[EAM (force field)] hexagonal close-packed ruthenium, at 4 GPa: Hill shear modulus = 184.0 GPa, VRH Young's modulus = 512.6 GPa, C11 = 1002 GPa, C12 = 666.0 GPa, C13 = 681.7 GPa, C33 = 1142 GPa [expt.: Ru (P63/mmc) at ambient pressure: shear modulus 172.6 GPa, Young's modulus 413.7 GPa (annealed), C33 624 GPa; Ru (hcp, P63/mmc) at ambient pressure: C11 562.6 GPa (single crystal, 298 K); Ru (hexagonal, P63/mmc) at ambient pressure: C12 187.4 GPa (single crystal, 293 K, ultrasonic), C13 168 GPa (single crystal, 298 K)]
[r²SCAN] KAgV₃O₇ in Fmmm: magnetization M = 0.25 μ_B/atom
[PBE] YGaAlN₃ in P3m1, on the lattice of YScAlN3: theoretical energy gap = 1.13 eV
[PET-OMat-S+D3(BJ) (machine-learned potential)] ordered Cd₀.₅Zn₀.₅Te in P3m1, at 1.5 GPa (remark: without LO-TO splitting): top zone-centre optical mode = 187 1/cm
[PBE] Al2PSb in R3m, -1% biaxial strain in the (0001) plane: elastic strain energy = 2.288 meV atom⁻¹, mean in-plane stress (negative in compression) = -1.391 GPa
[LDA] CsCl-type ScCu: atomic volume = 16.0 Å3/atom [expt.: volume 17.26 Å³/atom (diffraction)]
[PET-OMat-S (machine-learned potential)] Ag2PdSn in P3m1: bulk modulus K = 77 GPa
[HSE06@PBE] ordered Cd₀.₅Zn₀.₅S in P3m1, -3.6% uniaxial strain along [1-100]: theoretical minimum direct energy gap = 2.338 eV
[PBEsol] D022 titanium trialuminide in I4/mmm, at 1.5 GPa: min. optical phonon freq. at Γ (imag. as negative) = 206.9 1/cm
[PET-MAD-S 1.6 (machine-learned potential)] Pd₂Na in P6₃/mmc: Hill shear modulus = 35.59 GPa, VRH Young's modulus = 93.65 GPa, C11 = 143.4 GPa, C12 = 61.77 GPa, C13 = 50.79 GPa, C33 = 148.7 GPa
[HSE06] HfTiO4 in Pmmm: theoretical energy gap = 3.35 eV [expt.: HfTiO4 (orthorhombic, Pbcn): optical gap 3.42 eV (film, annealed, indirect allowed transition, XPS Hf:Ti 0.38:0.62, optical absorption)]
[PBE] NaLiTa2O6 in R3, -3% biaxial strain in the (10-10) plane, other dimensions held: directional harmonic mean hole mass ⟨1/mh*⟩⁻¹ = 2.518 mₑ, elastic strain energy = 21.35 meV atom⁻¹, mean in-plane stress (negative in compression) = -10.19 GPa
[LDA] ordered MoS₁.₅Se₀.₅ in C2/m, +1.6% biaxial strain in the (100) plane: theoretical minimum direct energy gap = 1.280 eV
[PW91] CdCrSSe in R3m: N(E) within ~0.4 eV of EF = 0.353 states/eV per atom, maximum spin magnetic moment on a single atom = 3.165 μB
[PET-OMat-S (machine-learned potential)] RuFe₂Pt in P4/mmm: bulk modulus K = 154 GPa
[rev-vdW-DF2] Ge3SO6 in Cmcm: volumetric mass density = 3.870 g/cm3, nearest-neighbor distance averaged over all atoms = 1.767 Å, length of lattice vector a = 9.773 Å, lattice parameter b = 11.06 Å, c lattice constant = 5.494 Å, average distance from the Ge site to its first coordination shell = 2.105 Å
[PBE] CsCl-type cobalt monosilicide, on the lattice of CoAl: theoretical energy gap = 0.00 eV
[PBEsol] TaVS₅ in I4mm: volumetric mass density = 3.008 g/cm3, nearest-neighbor distance averaged over all atoms = 2.210 Å, length of lattice vector a = 6.247 Å, c lattice constant = 11.10 Å, average distance from the S site to its 2 nearest neighbors = 2.266 Å
[MACE-MPA-0+D3(BJ) (machine-learned potential)] MgGeN2 in R3m, -0.8% biaxial strain in the (0001) plane: min. optical phonon freq. at Γ (imag. as negative) = 137.0 1/cm
[PBE+U] Mn₂Fe₂PbO₈ in P2₁/c: maximum spin magnetic moment on a single atom = 4.220 μB
[PBE] WC-type NbN in P-6m2: atomic volume = 10.9 Å3/atom [expt.: volume 10.44 Å³/atom (diffraction)]
[PBEsol+D3(BJ)] Al₅NAs₄ in R3m: atomic volume = 20.0 Å3/atom
[PET-OMAD-S (machine-learned potential)] Ta₄Ru₂C₃N₃ in P6̄2m, -3% biaxial strain in the (10-10) plane: elastic strain energy = 38.77 meV atom⁻¹, mean in-plane stress (negative in compression) = -20.55 GPa
[PBEsol] ordered WGe₀.₅Si₀.₅O₄ in Cmm2: formation energy from the elements = -1.99 eV atom⁻¹
[PET-OMat-S (machine-learned potential)] ordered In₀.₁₂₅Ga₀.₂₅Al₀.₆₂₅N in P4̄2m: formation energy from the elements = -1.00 eV atom⁻¹
[SevenNet-0 (machine-learned potential)] fluorite-type magnesium fluoride in Fm3̄m: formation energy from the elements = -3.34 eV atom⁻¹ [expt.: MgF2 (P42/mnm): formation enthalpy -263.5 kcal/mol (single crystal, 298 K)]
[PBEsol] Hg₃S₂Se in I4̄m2 (remark: without LO-TO splitting): top zone-centre optical mode = 257 1/cm
[GFN1-xTB (tight binding)] W3VS8 in Pmm2, +2.4% shear strain between [001] and [100]: N(E) within ~0.4 eV of EF = 0.383 states/eV per atom, elastic strain energy = 1.960 meV atom⁻¹, stress in shear = 1.577 GPa
[PBEsol] alpha-CsCl in Pm-3m, +1.5% biaxial strain in the (001) plane: volumetric mass density = 4.048 g/cm3, nearest-neighbor distance averaged over all atoms = 3.553 Å, shortest Cl–neighbor distance in the first coordination shell = 3.553 Å, longest center-to-vertex distance in the Cl coordination polyhedron = 3.553 Å, lattice strain perpendicular to the (001) planes = -0.671 % [expt.: unstrained CsCl (Pm-3m): density 4 g/cm³]
[PBEsol] Cs2YAgCl6 in Fm-3m: length of lattice vector a = 10.57 Å, volumetric mass density = 3.802 g/cm3, nearest-neighbor distance averaged over all atoms = 2.839 Å, shortest Cl–neighbor distance in the first coordination shell = 2.606 Å, longest center-to-vertex distance in the Cl coordination polyhedron = 2.678 Å [expt.: a = 10.698 Å (cubic elpasolite (K2NaAlF6 type))]
[LDA] Mg3Zn3S5Te in P3m1 (remark: doubtful: it includes the strain energy of another functional's geometry): formation energy from the elements = -1.05 eV atom⁻¹
[AM05] Ni3GaN in Pm-3m, on the lattice of Mn3GaN: magnetization M = 0.00 μ_B/atom